Computed values

DFT (PBEsol) run on InTe(001) (Fm-3m), t_film = 9.2 Å finished: electronic density of states near the Fermi level (within about 0.2 eV) = 0.400 states/eV per atom
PBE+D3(BJ) run on ordered MoS1.5Te0.5 (P3m1), Sb_Te, sublattice concentration 1/4 (remark: doubtful: the moment doesn't fit the electron count, so bands are partly filled on this k-mesh) finished: M_tot per cell = 0.614 μ_B, maximum local spin moment = 0.083 μ_B
DFT (PBEsol) run on NaBiS2(11-20) (R-3m), t_film = 8.0 Å finished: E_surf = 0.4 J/m2
DFT-LDA run on B1 YN(001), t_film = 9.8 Å finished: conduction band minimum below the vacuum level = 3.3 eV
DFT (PBE) run on ordered WGe0.5Si1.5 (Amm2) finished: mean atomic volume = 14 Å³/atom
DFT-LDA run on HInO2(110) (Pmn2_1), t_film = 13.6 Å finished: conduction band minimum below the vacuum level = 5.7 eV
BLYP run on SnSeO4 (Pnma), Bi_Sn, sublattice concentration 1/4 (remark: doubtful: it includes the strain energy of another functional's geometry) finished: substitutional energy = 0.4 eV
HSE06@PBE run on LiNH2O3 (P2_1/c), 2D slab, 2 layers thick finished: conduction band minimum below the vacuum level = 2.5 eV
PET-MAD-S 1.6 (machine-learned potential) run on LiMg2Pt (R-3m), neutral Mg_Li, +2% biaxial (111) strain, 32-atom supercell, elemental reference states finished: formation energy = 0.3 eV
PBEsol+D3(BJ) run on 3C-GaP finished: mean atomic volume = 20 Å³/atom [measured: volume 20.24 Å³/atom (diffraction)]
HSE06@PBE run on ordered MgS0.5Se0.5(11-20) (R-3m), t_film = 7.5 Å finished: theoretical minimum vertical band gap = 2.478 eV
vdW-DF-cx run on InGa2AlO6 (R3) (remark: doubtful: it includes the strain energy of another functional's geometry) finished: E_f = -2.2 eV/atom